DFT results

PBEsol predicts that tetragonal CuFeSb (space group P4/nmm, tetragonal) (remark: without LO-TO splitting) has an ω_max(Γ) of 253 cm^-1.
PBEsol gives tetragonal BaSr3Ni4Si4 (space group I4mm, tetragonal) a minimum optical phonon frequency ω_min at the Γ point (imaginary modes negative) of 75.88 cm^-1.
r2SCAN gives orthorhombic Ge2SiN4 (space group Imma, orthorhombic) ((001) in-plane biaxial strain of -2.25%) a cell parameter a of 5.551 angstrom, a b lattice parameter of 5.578 angstrom, a c lattice constant of 8.203 angstrom, a ρ of 5.998 g/cm^3, an avg. NN distance r_NN of 1.873 angstrom and a minimum first-shell distance around Si of 1.882 angstrom.
LDA gives tetragonal InSbSe2 (space group P4/mmm, tetragonal) a volume per atom of 25.5 Å3/atom.
HSE06 gives orthorhombic ScIrGa2 (space group Cmcm, orthorhombic) (P = 1.5 GPa) a minimum optical phonon frequency ω_min at the Γ point (imaginary modes negative) of 75.33 cm^-1.
r2SCAN gives monoclinic SnGeSi (space group C2/m, monoclinic) ((100) in-plane biaxial strain of -2.4%) a strain energy of 14.08 meV atom⁻¹ and a mean biaxial stress (tension positive) of -3.757 GPa.
HISS predicts that Ni2B (space group I4/mcm) (-2.4% uniaxial strain along [001]) has a volume per atom of 8.3 Å3/atom. When unstrained Ni2B (I4/mcm) is measured, the volume is 8.82 Å³/atom (diffraction).
r2SCAN gives orthorhombic Ga3AlN3Sb (space group Amm2, orthorhombic) a ΔE_f of -0.17 eV/atom.